| compound | space group | case | theory | remark | ω_max(Γ) [cm-1] | experimental value |
|---|---|---|---|---|---|---|
| zinc blende CdS | F-43m | +3% isotropic strain within the (001) plane | DFT (PBE) | without LO-TO splitting | 212 | CdS (F-43m): highest zone-centre phonon 246 cm⁻¹ (film, 4.1 nm, 100 K, in situ resonant Raman) |